Computed values

| Crystal | Space group | System | experimental value | Method | Volume per atom [Å^3/atom] |
|---|---|---|---|---|---|
| Li3SbS4 | P-43m | - | - | PBE | 29 |
| ordered GaP$_{0.5}$As$_{0.5}$ | P$\bar{4}$m2, No. 115 | - | - | PBEsol | 22 |
| ordered Ge$_{0.3}$Si$_{0.7}$ | R3m, No. 160 | at 1.5 GPa | - | PBE | 21 |
| CuAu-I Ga$_{0.5}$Al$_{0.5}$As | - | - | - | MACE-MPA-0 (machine-learned potential) | 24 |
| anti-NiAs-type NbN | - | at 20 GPa | NbN (P63/mmc) at ambient pressure: volume = 10.55 Å³/atom (diffraction) | PBEsol | 10 |
| Bi$_{5}$MnBa$_{6}$ | Pmmn, No. 59 | - | - | PBE | 42 |
| ordered Bi$_{2}$S$_{0.5}$Se$_{0.5}$Te$_{2}$ | C2/m, No. 12 | - | - | GFN1-xTB (tight binding) | 28 |
| In5GaN6 | P3m1 | -3% biaxial strain in the (0001) plane | - | GFN1-xTB (tight binding) | 16 |
| WPCl | P$\bar{6}$m2, No. 187 | - | - | LDA | 16 |
| InN | F-43m | -1% biaxial strain in the (001) plane | unstrained InN (P63mc): volume = 15.39 Å³/atom (diffraction) | PBE+D3(BJ) | 16 |
| VTi$_{4}$CN$_{4}$ | R3m, No. 160 | under uniaxial strain of +0.5% in the [0001] direction | - | PBE | 10 |
| Si4C | Imma | - | - | GFN1-xTB (tight binding) | 18 |
| Si$_{2}$CGe | P3m1, No. 156 | ε$_{biax}$ = -1% in the (0001) plane | - | PET-OMat-S (machine-learned potential) | 15 |
| AuCoFe | Pmm2, No. 25 | - | - | PBEsol | 13 |
| ordered Hf$_{0.5}$Ti$_{0.5}$O$_{2}$ | P4/nbm, No. 125 | initial Pban structure | - | PW91 | 11 |
| MgCu$_{2}$SiO$_{4}$ | P$\bar{3}$m1, No. 164 | at 6 GPa | - | PBE | 11 |
| SnSrN$_{2}$ | P4/nmm, No. 129 | - | - | PET-MAD-S 1.6 (machine-learned potential) | 17 |
| Ti$_{2}$ZrPb$_{3}$O$_{9}$ | P4/mmm, No. 123 | - | - | PBE+U | 13 |
| LiCrPBr | P3m1 | +4.5% biaxial strain in the (0001) plane | - | SevenNet-l3i5 (machine-learned potential) | 20 |
| Sc2AlN3 | Immm | -0.5% biaxial strain in the (001) plane | - | r2SCAN | 10 |
| antifluorite Na$_{2}$O | - | ε$_{biax}$ = +2.4% in the (110) plane | unstrained Na2O (Fm-3m): volume = 14.25 Å³/atom (diffraction) | PBEsol | 15 |
| LiICl2 | R-3m | - | - | PBE+D4 | 31 |
| ordered Mg$_{0.25}$Hg$_{0.25}$Zn$_{0.5}$Te | P$\bar{4}$m2, No. 115 | - | - | PBE+D3 | 31 |
| MgCo4Ge6 | I-42m | - | - | PBE | 15 |